With PET-OMat-S (machine-learned potential), we obtain for Co3Ni in C2/m a mean atomic volume of 10.8 Å^3/atom.
With r2SCAN+rVV10, we obtain for YZnAsO in P4/nmm an onset of the high-absorption region (α ≥ 10/μm) of 2.739 eV, a reflectance at 589 nm of 31.11 %, a n at 589 nm of 3.523, an imaginary part of the refractive index at 589 nm of 0.008, a n at 193 nm of 1.196 and an imaginary part of the refractive index at 193 nm of 1.919.
Calculations on AlGa in Amm2 (1 + 1 superlattice) with PBEsol yield an electronic DOS in a window of about ±0.4 eV centered on the Fermi energy of 0.394 states/eV per atom.
With r2SCAN, we obtain for LiHg2InSe2S2 in C2 (1 + 1 superlattice) a formation energy of -0.65 eV/atom.
Calculations on tantalum disilicide in Fddd with SOGGA yield a mean atomic volume of 14.2 Å^3/atom. Measurements on TaSi2 (P6422) find a volume of 14.47 Å³/atom (diffraction).
With PBEsol, we obtain for VCoIrSi3 in R3m (1 + 1 superlattice) an electronic DOS in a window of about ±0.4 eV centered on the Fermi energy of 0.596 states/eV per atom.
Calculations on zinc-blende ZnS with PET-OMat-S (machine-learned potential) yield a mean atomic volume of 20.2 Å^3/atom. In experiments on ZnS (F-43m), the volume is 19.84 Å³/atom (diffraction).
Calculations on BaLa2Co in R3m with PBEsol yield a formation energy of -0.03 eV/atom.
Calculations on RbAgCdSe2 in I-4m2 with HSE06 yield a CBM effective mass of 0.19 m_e.
Calculations on alpha-cristobalite GeO2 in P41212 with PBEsol yield a mean atomic volume of 14.9 Å^3/atom. When GeO2 (P42/mnm) is measured, the volume is 9.20 Å³/atom (diffraction).
Calculations on MoWRhCo in Pmmm (1 + 1 superlattice) with PBEsol yield a formation energy of -0.08 eV/atom.
Calculations on CoRuCuAl2 in Pmn2_1 (2 + 2 superlattice) with r2SCAN yield an electronic DOS in a window of about ±0.4 eV centered on the Fermi energy of 0.579 states/eV per atom, a spin polarisation in the vicinity of the Fermi level of -37.78 % and a maximum spin magnetic moment on a single atom of 1.396 μB.
Calculations on Cs2BaSrSb2 in Pccm (1 + 1 superlattice) with PBEsol yield a formation energy of -0.79 eV/atom.
Calculations on Ni6SnSb in P-6m2 (1 + 1 superlattice) with RPA@r2SCAN yield a formation energy of -0.17 eV/atom.
Calculations on AlB2-type chromium diboride with r2SCAN (remark: doubtful) yield a formation energy of -0.34 eV/atom. As measured, it has a formation enthalpy of -30 kcal/mol (298 K).
Calculations on CoPt3Al2 in Cm with EAM (force field) (remark: doubtful: it relaxed to a cell whose proportions differ from the given one's by over 8%) yield a G_VRH of 62.19 GPa, a Young's modulus (Voigt–Reuss–Hill average) of 169.6 GPa, a highest phonon frequency at q = 0 for the cell used in the calculation of 329.1 cm^-1, an isotropic Poisson ratio (VRH) of 0.364, an aggregate compressional wave velocity VP of 4.652 km s⁻¹ and a polycrystalline transverse sound velocity of 2.154 km s⁻¹.